crystal; space group; case; theory; remark; result; measured
Ti5Pt3; P4/mmm, #123; -; MACE-MPA-0 (machine-learned potential); doubtful: it relaxed to a cell whose proportions differ from the given one's by over 8%; "modulus of rigidity (Hill average) 53.89 GPa; Young's modulus (Voigt–Reuss–Hill average) 147.4 GPa; elastic constant C11 216.7 GPa; elastic constant C12 158.1 GPa; elastic constant C13 169.0 GPa; elastic constant C33 256.6 GPa"; -
Ta3Ru2; R-3m; -; HSE06; -; calculated energy band gap 0.00 eV; -
YSn3N4; P63/mmc, #194; -; r2SCAN+SOC; -; DOS within ~0.4 eV of E_F 0.081 states/eV per atom; -
YScN2; C2/m, #12; -1.5% uniaxial strain along [010]; MACE-MPA-0 (machine-learned potential); -; "E_strained − E_unstrained 3.248 meV/atom; uniaxial stress (tension positive) -5.296 GPa"; -
MgInCoCl6; P312, #149; -; PBEsol; -; calculated energy band gap 0.32 eV; -
ordered ZnTe0.5S0.25Se0.25; Cm, #8; -; WC; doubtful: it includes the strain energy of another functional's geometry; formation energy from the elements -0.53 eV/atom; -
rock-salt barium sulfide; -; +1.6% biaxial strain in the (111) plane; LDA; -; "E_strained − E_unstrained 3.297 meV/atom; average of the two in-plane principal stresses (tension taken as positive) 1.158 GPa"; -
ordered Cd0.375Zn0.625S0.75Te0.25; P3m1, #156; -; LDA; doubtful: the gap is so narrow that the bands may be crossed or inverted; calculated direct band gap 0.053 eV; -
Fe3Pt; P2/m, #10; on the lattice of Fe3Ni; LDA (VWN); -; calculated energy band gap 0.00 eV; -
Cr5Ir; P4/mmm, #123; -3% biaxial strain in the (100) plane, other dimensions held; PBEsol+DMFT; -; "largest persistent d-electron local moment in the paramagnet 0.665 Bohr magnetons; largest instantaneous d-shell magnetic moment 2.134 Bohr magnetons; quasiparticle mass enhancement 1/Z 1.455"; -
Mn3FeCo4; P4/mmm, #123; -; r²SCAN; -; V/N 11.5 Å³/atom; -
tetragonal strontium hafnate; I4/mcm, #140; -1.5% uniaxial strain along [110]; LDA; -; calculated direct band gap 3.979 eV; SrHfO3 (Pnma): band gap = 6.1 eV (film, spectroscopic ellipsometry)
Ca4Ir2TiPtN4; Fmmm, #69; -; r²SCAN; -; formation energy from the elements -0.89 eV/atom; -
Ba3Mg3In2Ga; P-62m, #189; +1% biaxial strain in the (11-20) plane; r2SCAN+SOC; -; "DOS within ~0.2 eV of E_F 0.850 states/eV per atom; E_strained − E_unstrained 0.825 meV/atom; average of the two in-plane principal stresses (tension taken as positive) 0.432 GPa"; -
VHfTaO6; P42nm, #102; -; SCAN+rVV10; -; net magnetization 0.22 μ_B/atom; -
SnSi7C2Ge6; R3m; +1.6% biaxial strain in the (0001) plane, other dimensions held; r²SCAN; -; "E_strained − E_unstrained 6.693 meV/atom; average of the two in-plane principal stresses (tension taken as positive) 3.472 GPa"; -
MgTaCo2; Fm-3m, #225; -; PET-OMat-S (machine-learned potential); -; V/N 13.7 Å³/atom; -
Mo4N3; I4/mmm, #139; -; PBEsol; -; V/N 10.7 Å³/atom; -
Al2Ga2BP5; R3m, #160; R3m order with 14% unlike pairs; PBEsol; -; V/N 18.5 Å³/atom; -
PbLaBiZrO6; R3, #146; -; vdW-DF2; -; calculated energy band gap 2.40 eV; -
NiTa2H12; P-1; -; PBEsol; -; DOS within ~0.4 eV of E_F 0.169 states/eV per atom; -
wurtz-stannite copper zinc germanium selenide; -; -0.8% biaxial strain in the (100) plane; PET-OMAD-S (machine-learned potential); -; V/N 21.2 Å³/atom; unstrained Cu2ZnGeSe4 (I-42m): volume = 21.73 Å³/atom (diffraction)
ordered In0.25Ga0.375Al0.375As; P3m1, #156; P3m1 order with 30% unlike pairs; HSE06; -; calculated energy band gap 0.95 eV; -
ordered Zr0.5Ti2.5Fe2Cu; I4/mmm, #139; -; PBEsol; -; V/N 13.5 Å³/atom; -